crystal & space group & system & functional & remark & result & observed \\
\hline
SrCuO2(001) surface & Cmcm, #63 & 4.0 Å film & GGA-PBE & - & mean NN distance 1.995 Å; film thickness t from the outermost nuclear positions 2.376 Å; minimum atomic pair distance r_min 1.831 Å & - \\
L11 NiCu & R-3m, #166 & - & GGA-PBEsol & - & a-axis lattice constant 2.471 Å; cell length c 12.19 Å; density 9.451 g/cm^3; mean NN distance 2.471 Å; minimum atomic pair distance r_min 2.471 Å & - \\
α-SnSe & Pnma, #62 & two-dimensional (2D) nanosheet, 3 layers & r²SCAN & - & electron affinity (EA) 3.5 eV & SnSe (orthorhombic (GeS-type, Pnma)): electron affinity = 4.03 eV ((100) face, photoemission plus optical absorption) \\
NaCrSe2(11-20) surface & R-3m, #166 & 3.7 Å film & GGA-PBEsol & - & work function φ 4.0 eV & - \\
LuSc2N3 & P-3m1, #164 & C atom occupying a N lattice site (next to 6 Sc), 8.33% C & GGA-PBEsol & doubtful & DOS near EF (about ±0.4 eV) 0.158 states/eV per atom & - \\
PtS2 & P-3m1 & sheet, 4 layers & PBE+D3(BJ) & - & energy of cleavage 0.6 J m-2 & - \\
GaAlSb2 & R3m, #160 & - & PBE+D3(BJ) & - & atomic volume 29 A^3/atom & - \\
In4AlAs5 & I-4 & - & PET-OMat-S (machine-learned potential) & - & ΔEf -0.3 eV/atom & - \\
Na3LiTa4O12 & R32, #155 & - & r²SCAN & - & mixing energy relative to LiTaO3 and NaTaO3 in the R-3c structure 13.08 meV atom⁻¹ & - \\
HfSnO4 & Cmmm & under +1.6% of biaxial strain in the (100) plane ({110} on the underlying tetragonal axes) & SCAN & - & computed largest energy gap near the Fermi level 2.453 eV; computed HOMO-LUMO energy gap ΔEHL 2.453 eV & - \\
CdCr2Se4 & I41/amd & Fe substituting for Cd, 1 in 4 & r²SCAN & - & total spin moment per cell 28 Bohr magnetons; maximum site-projected spin moment 3.385 Bohr magnetons & - \\
rock salt ScN & - & - & vdW-DF2 & doubtful: the gap is so narrow that the bands may be crossed or inverted & computed minimum direct band gap 0.945 eV & smallest direct gap = 2.1 eV (rock-salt) \\
Ni3Sn2 & Pnma & (100) surface, 7.1 Å film & GGA-PBEsol & - & surface formation energy 1.6 J m-2 & - \\
AuCuSn2 & Imm2, #44 & - & GGA-PBE & - & atomic volume 22 A^3/atom & - \\
FeCo2Pd2(001) surface & C2/m, #12 & 10.4 Å film & PET-OMat-S (machine-learned potential) & - & surface formation energy 1.8 J m-2 & - \\
WS2 & - & neutral missing W atom in a sheet, 36-atom cell & GGA-PBE & - & IP 5.6 eV & - \\
Ga2TeSe & P-6m2, #187 & - & PBE+D3(BJ) & - & a-axis lattice constant 3.932 Å; cell length c 16.27 Å; density 5.276 g/cm^3; mean NN distance 2.512 Å; average bond length from Se to its 3 closest atoms 2.525 Å & - \\
WMoSe2Te2 & P3m1, #156 & neutral W on the Se site (next to 3 W), 24-atom cell & rev-vdW-DF2 & - & average displacement of first-nearest-neighbor atoms away from the defect site -0.211 Å; largest displacement of a host atom 0.213 Å & - \\
LiCuCl2 & P3m1 & (11-20) surface, 3.9 Å film & PBEsol+D3(BJ) & - & electron affinity (EA) 2.1 eV & - \\
α-BeSO4 & - & neutral F in an interstitial position, 30-atom cell, from the pure elements & SevenNet-l3i5 (machine-learned potential) & - & E_form 0.7 eV & - \\
MgZnO2(110) surface & P4/mmm, #123 & 6.3 Å film & rigid-ion Morse (force field) & - & surface formation energy 1.1 J m-2 & - \\
HfCoSi & F-43m & (110) surface, 4.1 Å film & r²SCAN+rVV10 & - & DOS near EF (about ±0.2 eV) 0.836 states/eV per atom; spin polarization near EF 10.87 %; maximum site-projected spin moment 0.097 Bohr magnetons & - \\
Al4Sb3N & P-43m, #215 & - & TPSS & - & DOS near EF (about ±0.4 eV) 0.355 states/eV per atom & - \\
InGaAl4P6 & C222 & neutral Li interstitial, 24-atom cell, from the pure elements & LDA & doubtful: it includes the strain energy of another functional's geometry & E_form 0.3 eV & - \\
ferroelectric LiTaO3 & - & - & MACE-MPA-0+D3(BJ) (machine-learned potential) & - & G_VRH 89.65 GPa; Hill-averaged Young's modulus 218.1 GPa; C11 234.8 GPa; C12 54.31 GPa; C13 81.78 GPa; C33 252.0 GPa & shear modulus = 92.02 GPa (trigonal, 298 K, Hill average of measured adiabatic single-crystal elastic constants), Young's modulus = 200 GPa (approximate value), C11 = 228 GPa (single crystal), C12 = 47 GPa (trigonal, single crystal, constant electric field), C13 = 80 GPa (single crystal, 298 K, constant field), C33 = 276.1 GPa (296 K, ultrasonic velocities) \\
Sc3In2N5(010) surface & Immm, #71 & 4.6 Å film & GGA-PBEsol & - & mean NN distance 2.178 Å; film thickness t from the outermost nuclear positions 2.383 Å; minimum atomic pair distance r_min 2.089 Å & - \\
Ti2SnN3Br(110) surface & P4/mmm, #123 & 4.3 Å film & PET-OMat-S (machine-learned potential) & - & surface formation energy -0.2 J m-2 & - \\
GeSiO4 & P2/c & - & GGA-PBE & - & atomic volume 9 A^3/atom & - \\
Ta2VC3(010) surface & Immm, #71 & 4.4 Å film & GGA-PBE & doubtful & DOS near EF (about ±0.2 eV) 0.395 states/eV per atom & - \\
ZrTi3Si4 & Pm, #6 & Nb atom occupying a Ti lattice site (site 2 of 3), 1 in 12 & r²SCAN & - & substitutional energy 0.3 eV & - \\
cubic ZrN & - & - & GGA-PBEsol & - & ΔEf -1.9 eV/atom & formation enthalpy = -365.3 kJ/mol, or -1.893 eV/atom (fcc metal lattice, 298 K) \\
Zr3TiN2 & Amm2, #38 & - & GGA-PBE & - & atomic volume 15 A^3/atom & - \\